Calculated properties

When indium monotelluride [P-6m2] is calculated with PET-MAD-S 1.6+D3(BJ) (machine-learned potential), the shear modulus (Hill average) is 14.11 GPa, the Young's modulus (Hill average) is 35.75 GPa, the elastic constant C11 is 56.12 GPa, the elastic constant C12 is 19.23 GPa, the elastic constant C13 is 11.83 GPa and the elastic constant C33 is 38.22 GPa.
We ran PBE on gallium antimonide (remark: doubtful) and found that its shear modulus (Hill average) is 27.54 GPa, its Young's modulus (Hill average) is 68.54 GPa, its elastic constant C11 is 70.93 GPa, its elastic constant C12 is 31.59 GPa, its elastic constant C44 is 34.50 GPa and its Poisson's ratio (Hill average) is 0.244. As measured, GaSb (F-43m) has a shear modulus of 34.2 GPa (isotropic average of measured elastic constants), a Young's modulus of 76 GPa (cubic, 298 K), a C11 of 88.39 GPa (single crystal, 298 K), a C12 of 40.23 GPa (cubic), a C44 of 43.22 GPa (cubic) and a Poisson's ratio of 0.31 (zincblende).
When Bi2Mg2Ba [P-3m1] is calculated with SevenNet-l3i5 (machine-learned potential), the shear modulus (Hill average) is 10.34 GPa, the Young's modulus (Hill average) is 27.99 GPa, the elastic constant C11 is 44.61 GPa, the elastic constant C12 is 25.68 GPa, the elastic constant C13 is 25.28 GPa and the elastic constant C33 is 44.57 GPa.
We ran PET-MAD-S 1.6 (machine-learned potential) on HfGeSi [Fdd2] and found that its shear modulus (Hill average) is 82.81 GPa, its Young's modulus (Hill average) is 201.1 GPa, its Poisson's ratio (Hill average) is 0.214, its longitudinal speed of sound in a polycrystal is 4.983 km/s, its transverse speed of sound in a polycrystal is 3.005 km/s and its elastic Debye temperature is 385.8 K.